Computed values

PBEsol gives tetragonal ordered AlAs₀.₅Sb₀.₅ (No. 123) (remark: without LO-TO splitting) a maximum zone-center phonon frequency (no LO-TO splitting) of 276 cm^-1. When unstrained MoP (P-6m2) is measured, the highest zone-centre phonon is 409 cm⁻¹ (single crystal, Raman at room temperature). PBE gives WC-type MoP (biaxially strained by -3% in the (101̄0) plane) (remark: without LO-TO splitting) a maximum zone-center phonon frequency (no LO-TO splitting) of 425 cm^-1. PET-OMat-S (machine-learned potential) predicts that trigonal VNb₃C₂ (No. 156) (+1.2% [0001]/[112̄0] shear strain) (remark: without LO-TO splitting) has a maximum zone-center phonon frequency (no LO-TO splitting) of 625 cm^-1. Experiment gives unstrained CdTe (F-43m) a highest zone-centre phonon of 141 cm⁻¹ (Raman scattering). CHGNet 0.3.0+D3(BJ) (machine-learned potential) predicts that CdTe (biaxially strained by +2% in the (111) plane) (remark: without LO-TO splitting) has a maximum zone-center phonon frequency (no LO-TO splitting) of 118 cm^-1.